Computed values

## HfZrC2 (R-3m)
DFT-PBEsol results
volume per atom: 12.5 Å³/atom

## CaZn2Sb2 (P-3m1)
DFT-PBE results
volume per atom: 26.2 Å³/atom
observed: volume = 25.50 Å³/atom (diffraction)

## ZrTi2N2O (I4mm)
PET-OMAD-S (machine-learned potential) results
volume per atom: 10.3 Å³/atom

## Fe2Co5 (C2/m)
DFT-PBE results
volume per atom: 11.2 Å³/atom

## Au3CuSn4 (C2/m)
DFT-PBEsol results
volume per atom: 21.5 Å³/atom

## SiO2 (Pna21)
non-SCC DFTB (tight binding) results
volume per atom: 13.9 Å³/atom
observed: SiO2 (P3221): volume = 12.55 Å³/atom (diffraction)

## vacancy-ordered double perovskite rubidium hexabromostannate
DFT-PBE results
volume per atom: 36.9 Å³/atom

## 3C-silicon carbide (F-43m)
revPBE results
volume per atom: 10.7 Å³/atom
observed: volume = 10.35 Å³/atom (diffraction)

## rutile stannic oxide (P4_2/mnm)
DFT-r2SCAN results
volume per atom: 12.1 Å³/atom
observed: volume = 11.91 Å³/atom (diffraction)

## wurtzite ZnTe (P63mc)
Stillinger-Weber (force field) results
volume per atom: 28.4 Å³/atom
observed: volume = 27.59 Å³/atom (diffraction)

## ZnCdO2 (P-4m2)
AM05 results
volume per atom: 13.8 Å³/atom

## FeB-type hafnium monosilicide (Pnma)
PET-OMat-S (machine-learned potential) results
volume per atom: 17.2 Å³/atom
observed: volume = 16.97 Å³/atom (diffraction)

## HfZrTi2O8 (Pm)
PET-OMAD-S (machine-learned potential) results
volume per atom: 18.4 Å³/atom

## In3Ga3As5P (Cm)
MACE-MPA-0 (machine-learned potential) results
volume per atom: 26.3 Å³/atom

## HfSiC2 (P3m1)
PET-OMAD-S (machine-learned potential) results
volume per atom: 13.0 Å³/atom

## In4SiGe3O14 (R-3m)
SevenNet-0+D3(BJ) (machine-learned potential) results
volume per atom: 10.5 Å³/atom